{"compound": "Ba2FeIrO6", "space_group": "R-3m, rhombohedral", "method": "r2SCAN", "maximum local magnetic moment [μB]": 3.80, "saturation magnetic polarisation J_s [T]": 0.43, "unsigned degree of spin polarisation at E_F [%]": 100, "ferromagnetic stabilization energy relative to the lowest competing magnetic order [meV per magnetic atom]": 24}
{"compound": "LuHfReNi", "space_group": "F-43m, cubic", "method": "r2SCAN", "maximum local magnetic moment [μB]": 0.37, "saturation magnetic polarisation J_s [T]": 0.04, "unsigned degree of spin polarisation at E_F [%]": 11, "ferromagnetic stabilization energy relative to the lowest competing magnetic order [meV per magnetic atom]": 2.5}
{"compound": "Lu2Mn2Se5", "space_group": "C2/m", "method": "r²SCAN+rVV10", "maximum local magnetic moment [μB]": 4.19, "saturation magnetic polarisation J_s [T]": 0.00, "ferromagnetic stabilization energy relative to the lowest competing magnetic order [meV per magnetic atom]": -143}
{"compound": "EuMoN2", "space_group": "R-3m, rhombohedral", "method": "PBE", "maximum local magnetic moment [μB]": 6.33, "saturation magnetic polarisation J_s [T]": 1.53, "unsigned degree of spin polarisation at E_F [%]": 53, "ferromagnetic stabilization energy relative to the lowest competing magnetic order [meV per magnetic atom]": 21}
{"compound": "Mn2Se3", "space_group": "Immm, orthorhombic", "method": "r2SCAN", "maximum local magnetic moment [μB]": 3.96, "saturation magnetic polarisation J_s [T]": 0.87, "unsigned degree of spin polarisation at E_F [%]": 100, "ferromagnetic stabilization energy relative to the lowest competing magnetic order [meV per magnetic atom]": 38}
{"compound": "KMnH3", "space_group": "P6_3/mmc, hexagonal", "method": "HSE06", "maximum local magnetic moment [μB]": 3.73, "saturation magnetic polarisation J_s [T]": 0.00}
{"compound": "Ni3PtN", "space_group": "Pm-3m, cubic", "method": "r2SCAN", "maximum local magnetic moment [μB]": 0.44, "saturation magnetic polarisation J_s [T]": 0.34, "unsigned degree of spin polarisation at E_F [%]": 49, "ferromagnetic stabilization energy relative to the lowest competing magnetic order [meV per magnetic atom]": 7}
{"compound": "RbEuBi", "space_group": "P4/nmm", "method": "r²SCAN+rVV10", "remark": "the magnetic order is undecided", "maximum local magnetic moment [μB]": 6.93, "saturation magnetic polarisation J_s [T]": 0.61, "ferromagnetic stabilization energy relative to the lowest competing magnetic order [meV per magnetic atom]": 0.0}
{"compound": "LiCrO2", "space_group": "Cmc2_1, orthorhombic", "observed": "LiCrO2 (R-3m): ordered moment 2.68 μB (for Cr, neutron diffraction)", "method": "r2SCAN", "maximum local magnetic moment [μB]": 2.36, "saturation magnetic polarisation J_s [T]": 0.00, "ferromagnetic stabilization energy relative to the lowest competing magnetic order [meV per magnetic atom]": -78}
{"compound": "NiCoS4", "space_group": "P2/m, monoclinic", "method": "r2SCAN", "maximum local magnetic moment [μB]": 1.37, "saturation magnetic polarisation J_s [T]": 0.39, "unsigned degree of spin polarisation at E_F [%]": 99, "ferromagnetic stabilization energy relative to the lowest competing magnetic order [meV per magnetic atom]": 5}
{"compound": "LiCoF4", "space_group": "Pnc2, orthorhombic", "observed": "LiCoF4 (P21/c): ordered moment 3.62 μB (for Co, at 2 K, by neutron diffraction, on a powder)", "method": "r²SCAN+U", "maximum local magnetic moment [μB]": 3.08, "saturation magnetic polarisation J_s [T]": 0.00, "ferromagnetic stabilization energy relative to the lowest competing magnetic order [meV per magnetic atom]": -48}
{"compound": "Ba2YOsO6", "space_group": "Fm-3m, cubic", "observed": "ordered moment 1.65 μB (cubic ordered double perovskite, for Os, 3.5 K, magnetic neutron powder diffraction)", "method": "PBE", "maximum local magnetic moment [μB]": 1.24, "saturation magnetic polarisation J_s [T]": 0.00, "ferromagnetic stabilization energy relative to the lowest competing magnetic order [meV per magnetic atom]": -108}
{"compound": "La2MnO4", "space_group": "Cmce, orthorhombic", "method": "r²SCAN+U", "maximum local magnetic moment [μB]": 4.04, "saturation magnetic polarisation J_s [T]": 0.00, "ferromagnetic stabilization energy relative to the lowest competing magnetic order [meV per magnetic atom]": -64.2}
{"compound": "SrFeO4", "space_group": "I4_1/a, tetragonal", "method": "r2SCAN", "maximum local magnetic moment [μB]": 1.27, "saturation magnetic polarisation J_s [T]": 0.00, "ferromagnetic stabilization energy relative to the lowest competing magnetic order [meV per magnetic atom]": -10}
{"compound": "MnFe3As2", "space_group": "P4mm, tetragonal", "method": "r2SCAN", "maximum local magnetic moment [μB]": 3.81, "saturation magnetic polarisation J_s [T]": 0.00, "unsigned degree of spin polarisation at E_F [%]": 0.0, "ferromagnetic stabilization energy relative to the lowest competing magnetic order [meV per magnetic atom]": -50.6}
{"compound": "Cs2LiCrF6", "space_group": "P-3m1, trigonal", "method": "r²SCAN+U", "remark": "the magnetic order is undecided", "maximum local magnetic moment [μB]": 2.40, "saturation magnetic polarisation J_s [T]": 0.21, "ferromagnetic stabilization energy relative to the lowest competing magnetic order [meV per magnetic atom]": 0.0}